According to DFT-r2SCAN, orthorhombic YRhZn in Pnma has an E<sub>form</sub> of -0.75 eV atom⁻¹. At the DFT-r2SCAN level, the (11-20) surface of ErMo6S8 in R-3 shows a surface energy γ of 0.56 J/m2. According to r2SCAN+rVV10, the (001) face of orthorhombic ZrGe<sub>2</sub>O<sub>6</sub> in Pbcn has a surface energy γ of 1.71 J/m2. At the DFT (LDA) level, rhombohedral Ca<sub>4</sub>Ag<sub>3</sub>In in R-3m shows a B<sub>0</sub> of 48 GPa. According to r2SCAN+rVV10, Ca16Mg7WBi16 in P1 has a largest atomic magnetic moment of 2.21 μ_B, a saturation magnetisation μ_0M_s of 0.00 T and a FM stabilisation energy against the most favourable competing order of -2 meV per magnetic atom. At the DFT-r2SCAN level, the (001) face of CuAu-type In<sub>0.5</sub>Ga<sub>0.5</sub>P shows a surface energy γ of 1.01 J/m2. At the DFT-HSE06 level, monoclinic ordered AgIn<sub>0.5</sub>Ga<sub>0.5</sub>O<sub>2</sub> in P2/m shows a net spin moment of 0.00 Bohr magnetons per atom. According to r2SCAN+rVV10, cubic Pb<sub>6</sub>SiO<sub>8</sub> in F-43m has an atomic volume of 19.6 Å³/atom. According to DFT-r2SCAN, defect chalcopyrite HgAl<sub>2</sub>S<sub>4</sub> has an E<sub>form</sub> of -0.99 eV atom⁻¹. At the DFT-r2SCAN level, Ca3HoPd4 in P4/mmm shows an E<sub>form</sub> of -0.76 eV atom⁻¹. According to DFT-r2SCAN, the (012) face of orthorhombic CaNi<sub>2</sub>O<sub>3</sub>(O<sub>2</sub>) in Pmmn (remark: may be polar) has a surface energy γ of 0.84 J/m2. At the DD-RSH-CAM level, tetragonal MgAl<sub>2</sub>GeN<sub>4</sub> in I-42m shows a calculated fundamental gap at the DD-RSH-CAM level of 5.50 eV. At the DFT-HSE06 level, tetragonal CuAl<sub>3</sub>As<sub>2</sub>Te<sub>2</sub> in P-4m2 shows a calculated direct band gap of 1.59 eV, a calculated electronic band gap E<sub>g</sub> with SOC included of 1.44 eV, a calculated density of 4.53 g/cc and an energy relative to the most stable decomposition products of 17 meV per atom. According to DFT-r2SCAN, alpha-ThSi2-type SrSi<sub>2</sub> has an E<sub>form</sub> of -0.41 eV atom⁻¹. When it is measured, the formation enthalpy is -120.9 kJ/mol, or -0.4177 eV/atom (298 K, Knudsen effusion mass spectrometry and weight loss). According to the study of a defect in DD-RSH-CAM (with r2SCAN+rVV10's lattice and size correction), O vacancy in Li2BeSiO4 in Pc has an E<sub>C</sub> − E<sub>D</sub> (DD-RSH-CAM) of 5.29 eV and a deepest defect level from the nearest band edge (DD-RSH-CAM) of 5.29 eV. At the r2SCAN+rVV10 level, the (100) surface of Cu2ZnSiTe4 in I-42m (remark: a learned potential puts a cut that couldn't be used 0.05 J/m² lower) shows a depth of the valence band maximum below the vacuum level in semilocal DFT of 5.53 eV and a depth of the conduction band minimum below the vacuum level in semilocal DFT of 4.90 eV.